Calculated properties

crystal  space group  system  method  remark  result  observed
silver bromide  Cmcm, No. 63  cell parameters taken from InBr  PBE  doubtful  hole mass (harmonic mean over directions) 1.305 m_e  unstrained AgBr (Fm-3m): hole mass = 1.71 m_e (single crystal, polaron mass; one of two values from band anisotropy, cyclotron resonance)
Ta2Mo2CN3  C2/m  -  MACE-MPA-0 (machine-learned potential)  doubtful: it relaxed to a cell whose proportions differ from the given one's by over 8%  shear modulus (Hill average) 112.1 GPa; Young's modulus (Hill average) 297.2 GPa; Poisson's ratio (Hill average) 0.326; longitudinal speed of sound in a polycrystal 6.083 km/s; transverse speed of sound in a polycrystal 3.089 km/s; elastic Debye temperature 467.1 K  -
ordered Hf₀.₅Zr₀.₅N  P-3m1, No. 164  cell parameters taken from HfMoN₂  r2SCAN  doubtful  mean distance to the nearest neighbour 2.208 Å  -
PdTeSe  P3m1  -  PBE+D3(BJ)  -  volume 21.4 Å³ per atom  -
ZrPtSi2  Pmn21  -1.2% biaxial strain in the (001) plane  MACE-MPA-0 (machine-learned potential)  -  volume 15.6 Å³ per atom  -
ordered Zr₀.₅Hf₀.₅O₂  I4₁/a, No. 88  -  PBEsol  doubtful  hole mass (harmonic mean over directions) 1.601 m_e  -
PbCaTa₂O₆  I-42m, No. 121  -  r2SCAN  doubtful: it includes the strain energy of another functional's geometry  formation energy -2.65 eV per atom  -
Cd2B2O5  P-1  -  PBE  -  electron effective mass 0.43 electron masses  -
Na2CoPb2  I41/amd  -  PBE  -  formation energy 0.14 eV per atom  -
diamond (carbon)  -  under uniaxial strain of +1.5% in the [001] direction  PET-MAD-S 1.6 (machine-learned potential)  -  energy relative to the unstrained cell 3.890 meV/atom; uniaxial stress, positive in tension 14.67 GPa  -
chalcopyrite cadmium germanium arsenide  I-42d, No. 122  -0.75% biaxial strain parallel to (001)  HSE06  -  computed smallest direct gap 0.329 eV  unstrained CdGeAs2 (I-42d): band gap = 0.53 eV
Ti2TaNi3Ge3  Amm2  -  PBE  -  density of states within about 0.2 eV of the Fermi level 0.561 states/eV per atom  -
ZnCdSeTe  Pmm2  +2% uniaxial strain along [010]  GLLB-SC  -  electron effective mass 0.10 electron masses  -
TiCo  P4/nmm  -  LDA  -  density of states at the Fermi level 1.587 states/eV per atom; mean Fermi velocity 1.594 10⁵ m/s; spin polarisation near the Fermi level -7.69 %; largest spin moment on one atom 0.726 μB  -
Zr5SiN8  I-4  -  PET-OMat-S (machine-learned potential)  -  formation energy -1.36 eV per atom  -
ordered Ta₀.₅Nb₀.₅As₀.₅P₀.₅  Imm2, No. 44  biaxially strained by +1.5% in the (001) plane, cell otherwise fixed  vdW-DF  -  mean Fermi velocity 3.345 10⁵ m/s  -